First-principles data

Ga-I (ε_biax = -2.4% in the (001) plane) was studied in GGA-PBEsol, where its average DOS within approximately ±0.2 eV of the Fermi level equals 0.200 states/eV per atom, its strain energy Es equals 8.781 meV/atom and its average in-plane stress (tensile positive) equals -3.096 GPa. Experimentally, LiTaO3 (R3c) has a volume of 10.56 Å³/atom (diffraction). Within GGA-PBEsol, LiTaO3 (space group Cmcm, no. 63) is found to have a volume per atom of 13.9 Å³/atom. Within r²SCAN, an ultrathin sheet of Nb3I8 (remark: doubtful: the average over energy may be far from the value at the Fermi level itself, and can even change the other way) is found to have an average DOS within approximately ±0.2 eV of the Fermi level of 0.490 states/eV per atom. Within HSE06@PBE, an ultrathin sheet of ordered InSe0.5S0.5 is found to have a theoretical band gap of 2.56 eV. SrMn3Pt4O12 (space group Im-3) was studied in PBE+U, where its magnetic moment equals 0.25 Bohr magnetons per atom. MnPbSTe (space group R3m, no. 160) was studied in r²SCAN (remark: not the ground state), where its maximum local spin moment equals 4.432 μ_B. As measured, unstrained Ag3PS4 (Pmn21) has a band gap of 2.43 eV (powder, diffuse reflectance). Within r2SCAN+rVV10, Ag3PS4 (space group Pmn21, no. 31) (+3.6% biaxial strain in (001), no Poisson relaxation) is found to have a theoretical minimum direct band gap of 1.304 eV. Within PBEsol0, ScMg2TaO6 (space group Fm-3m, no. 225) is found to have a theoretical band gap of 3.05 eV. RhCo (space group P-6m2) was studied in SevenNet-l3i5 (machine-learned potential) (remark: without LO-TO splitting), where its top zone-centre optical mode equals 315 cm^-1. Within PET-MAD-S 1.6 (machine-learned potential), ZrNbCN (space group R3m, no. 160) is found to have a volume per atom of 11.8 Å³/atom. Within GFN1-xTB (tight binding), GeC (space group R-3m, no. 166) (4.5 GPa) (remark: doubtful: it relaxed to a cell whose proportions differ from the given one's by over 8%) is found to have a theoretical minimum direct band gap of 1.235 eV. Within HSE06@PBE, ZnPbO2 (space group P4mm, no. 99) is found to have a theoretical minimum direct band gap of 3.185 eV.